ordered In₀.₅Sc₀.₂₅Al₀.₂₅N (P3m1) | SevenNet-0 (machine-learned potential) | formation energy -0.67 eV/atom
RuNiSi₂ (P2₁) | GGA-PBEsol | formation energy -0.69 eV/atom
ordered AlP₀.₇₅Sb₀.₂₅ (Amm2) | B3PW91 | theoretical band gap 1.45 eV
cubic perovskite CsCdF3 (Pm-3m), -2.4% biaxial strain in the (001) plane | GGA-PBEsol | density 5.841 g/cm³ | mean distance to the nearest neighbour 2.375 Å | shortest distance from Cd to its first shell of neighbours 2.175 Å | longest distance from Cd to its first shell of neighbours 2.270 Å | strain normal to the (001) plane 1.862 %; vs experimental value: unstrained CsCdF3 (perovskite (cubic), Pm-3m): density 5.639 g/cm³ (298 K, X-ray)
Se (P3₁21) | DFT-LDA | elastic constant C33 130.5 GPa | elastic constant C44 60.84 GPa | Poisson's ratio (Hill average) 0.255; vs experimental value: C33 76.1 GPa (trigonal, single crystal, 298 K), C44 14.9 GPa (hexagonal, single crystal, 300 K), Poisson's ratio 0.27
face-centered tetragonal In | GGA-PBE | volume 27.8 Å³/atom; vs experimental value: volume 26.14 Å³/atom (diffraction)
Ru₃RhN (Pm3̄m) | DFT-LDA | formation energy 0.16 eV/atom
ordered Sn₀.₅Ge₀.₅ (P6₃mc) | GGA-PBEsol | elastic constant C44 25.56 GPa | Poisson's ratio (Hill average) 0.253 | Vickers hardness (empirical estimate) 4.737 GPa | longitudinal speed of sound in a polycrystal 4.125 km/s | transverse speed of sound in a polycrystal 2.372 km/s | elastic Debye temperature 256.8 K
NbVO₅ (Cm), biaxially strained by -1.6% in the (001) plane | GGA-PBEsol | static dielectric constant 23.4
BaSrTi2O6 (Fm-3m) | GGA-PBE (remark: doubtful: it includes the strain energy of another functional's geometry) | energy relative to the Amm2 order 9.420 meV/atom
MgAl₂NbO₆ (R32) | r²SCAN | formation energy -2.85 eV/atom
LuScIn2N4 (Cm) | LAK | mean electron effective mass 0.18 m_e
ZrSi₃O₈ (C2) | LAK (remark: doubtful) | hole mass (harmonic mean over directions) 4.000 m_e
ordered SnSe₁.₂₅S₀.₇₅ (Cm) | r2SCAN+D3(BJ) (remark: doubtful) | mean electronic relative permittivity 9.359 | long-wavelength refractive index (mean over directions) 3.059
ordered Ge₀.₅Si₂Sn₀.₅C₂ (Imm2), biaxially strained by -2% in the (001) plane | MACE-MPA-0 (machine-learned potential) | energy relative to the unstrained cell 7.542 meV/atom | mean in-plane stress, positive in tension -4.774 GPa
Cd₃Se₂Te (P3̄m1) | GGA-PBEsol | elastic constant C33 98.33 GPa | elastic constant C44 33.15 GPa
Zr₃Si₃N₈ (R3) | GGA-PBE | hole mass (harmonic mean over directions) 1.984 m_e
Ti₂Ag (I4/mmm), biaxially strained by +2% in the (001) plane | rev-vdW-DF2 | density of states within about 0.2 eV of the Fermi level 0.613 states/eV per atom | mean Fermi velocity 3.614 10⁵ m/s
ordered Hf₀.₆Zr₀.₄N (R3̄m), biaxially strained by -1% in the (0001) plane | WC | density of states within about 0.2 eV of the Fermi level 0.331 states/eV per atom
ordered WReS₂.₅Se₁.₅ (P3m1) | PBE+D3(BJ) | formation energy -0.56 eV/atom
ZrSeTe, ultrathin sheet | GGA-PBE | density of states within about 0.2 eV of the Fermi level 0.218 states/eV per atom
LaHfNO₂ (I2₁2₁2₁) | HSE | theoretical band gap 3.53 eV; vs experimental value: LaHfNO2 (Pnma): band gap 3.35 eV
CsPbI3 (P4/mbm), -4.5% biaxial strain in the (001) plane | r²SCAN | theoretical smallest direct gap 1.271 eV
wurtzite ZnS (P6₃mc), +2.4% shear deformation between [112̄0] and [11̄00] | Stillinger-Weber (force field) | energy relative to the unstrained cell 0.811 meV/atom | shear stress 0.584 GPa